DFT results

Calculations on Ru₃As₇P₅ (P1, No. 1) (uniaxial [010] strain of +3%) with PBEsol (remark: doubtful) yield a static k value of 26.5. Calculations on In₂Al₄AsP₃Sb₂ (C2, No. 5) with HSE06 yield a ΔHf of -0.42 eV/atom. With LDA, we obtain for Pb₃Te₄ (R3̄m, No. 166) (remark: doubtful: it includes the strain energy of another functional's geometry) a ΔHf of -0.19 eV/atom. With r²SCAN, we obtain for Ga₄Al₂Sb₃P₃ (P3m1, No. 156) a volume of 24.6 Å³/atom. Calculations on Rb2PoI6 (I4/m) with SG4 yield a ΔHf of -0.94 eV/atom. With MACE-MPA-0 (machine-learned potential), we obtain for TiRu₃ (P6₃/mmc, No. 194) (remark: without LO-TO splitting) a top zone-centre optical mode of 179 1/cm. Calculations on NaLiSeO₄ (I4̄, No. 82) with SevenNet-0 (machine-learned potential) yield a GH of 11.14 GPa, a Hill-averaged Young's modulus of 29.85 GPa, a single-crystal elastic constant C11 of 45.83 GPa, a single-crystal elastic constant C12 of 22.86 GPa, a single-crystal elastic constant C13 of 26.14 GPa and a single-crystal elastic constant C33 of 37.91 GPa. With r2SCAN+D3(BJ), we obtain for TiZr₂S₃Se₃ (P3m1, No. 156) a hole effective mass mh* harmonically averaged over directions of 0.231 m_0. Calculations on Ir₃In₂Al (P4/mmm, No. 123) (under biaxial strain of +2.4% in the (001) plane) with PET-OMat-S (machine-learned potential) (remark: without LO-TO splitting) yield a top zone-centre optical mode of 336 1/cm. Calculations on ordered Si₀.₁₂₅Ge₀.₈₇₅ (P4̄m2, No. 115) (uniaxial [110] strain of -3%) with HSE06 (remark: without LO-TO splitting) yield a top zone-centre optical mode of 410 1/cm. With SCAN+rVV10, we obtain for CaB₂ZrO₆ (R3̄c, No. 167) a hole effective mass mh* harmonically averaged over directions of 2.256 m_0. Calculations on BaSm2O3 (P-3m1) with PBEsol yield a single-crystal elastic constant C13 of 70.30 GPa, a single-crystal elastic constant C33 of 177.9 GPa, a single-crystal elastic constant C44 of 66.94 GPa, a highest spin moment of any atom of 5.343 μ_B, a Voigt-Reuss-Hill Poisson ratio ν_VRH of 0.254 and an aggregate compressional wave velocity VP of 4.800 km s⁻¹. With PBEsol, we obtain for TiRh₄Pt (F4̄3m, No. 216) (remark: without LO-TO splitting) a top zone-centre optical mode of 376 1/cm. Calculations on In₇As₂Bi₅ (R3m, No. 160) with PET-MAD-S 1.6 (machine-learned potential) yield a ΔHf of -0.14 eV/atom. Calculations on Cs₂CoClF₅ (I4mm, No. 107) with PBEsol (remark: doubtful) yield a volume of 20.7 Å³/atom. Calculations on YTiB₄ (P6/mmm, No. 191) with r²SCAN yield a basal-plane ρe-ph at 300 K of 7.282 micro-ohm cm, a phonon contribution to the c-axis resistivity at 300 K of 11.00 micro-ohm cm, an electron-phonon coupling strength λ of 0.269 and an electronic mean free path at T = 300 K of 15.36 nm. With r²SCAN, we obtain for In₂HfZn₃ (P4/mmm, No. 123) (remark: without LO-TO splitting) a top zone-centre optical mode of 140 1/cm. With HSE06, we obtain for Be₄S₃O (P4̄3m, No. 215) a calculated band gap of 3.52 eV. Calculations on Pb5S2Se2Te (R3m) (+2% uniaxial strain along [0001]) with AM05 yield a volume of 28.5 Å³/atom. Calculations on ordered Mg₀.₅Cd₀.₅Te (P4̄m2, No. 115) (under biaxial strain of +3% in the (001) plane) with PBEsol yield a volume of 34.3 Å³/atom. Calculations on TbTlSe₂ (R3̄m, No. 166) with HISS yield a volume of 29.4 Å³/atom. With r²SCAN, we obtain for MgY3Ga2 (P4/mmm) a volume of 24.2 Å³/atom. Calculations on Sr₅MgSe₆ (C2/m, No. 12) with MVS (remark: doubtful) yield an electron effective mass m* of 0.41 m_0. Calculations on Ge2LaNbO6 (R3) with DD-RSH-CAM yield a calculated minimum direct band gap of 4.080 eV. With optB86b-vdW, we obtain for BeMg₃S₂Te₂ (R3m, No. 160) (remark: doubtful: it includes the strain energy of another functional's geometry) a ΔHf of -1.06 eV/atom. Calculations on Mn₃Pd₂PtNi₆ (C2/m, No. 12) with SevenNet-0 (machine-learned potential) yield a K0 of 126 GPa. With r²SCAN, we obtain for Sc₄Y₃N₇ (R3m, No. 160) (remark: doubtful) an average high-frequency dielectric constant of 10.19 and a static refractive index n(0) averaged over directions of 3.192. With SG4, we obtain for YPdAuAg (F222, No. 22) a volume of 18.1 Å³/atom. With PBEsol, we obtain for Ti2SiC (P4/mmm) a K0 of 166 GPa. With HSE06, we obtain for Ge8SiC (Imm2) (-2.4% biaxial strain in the (001) plane) a DOS within ~0.2 eV of EF of 0.014 states/eV per atom, an energy difference ΔE with respect to the unstrained lattice of 12.81 meV/atom and an average in-plane stress (σxx + σyy)/2 (tensile > 0) of -4.383 GPa. Calculations on RuB2 (Pmmn) with r²SCAN yield a cell parameter a of 2.867 Å, a unit-cell parameter b of 4.643 Å, a lattice parameter c of 4.039 Å, a density ρ of 7.578 g/cm^3, a mean distance to the closest neighbouring atom of 1.933 Å and a shortest Ru nearest-neighbour distance of 2.157 Å. In experiments on it, a = 4.646, b = 2.866, c = 4.046 Å (orthorhombic, powder XRD, on the paper's own axes) and the density is 7.567 g/cm³ (X-ray). With rVV10, we obtain for SiTe₂F₅ (C2/m, No. 12) (remark: without LO-TO splitting) a top zone-centre optical mode of 817 1/cm.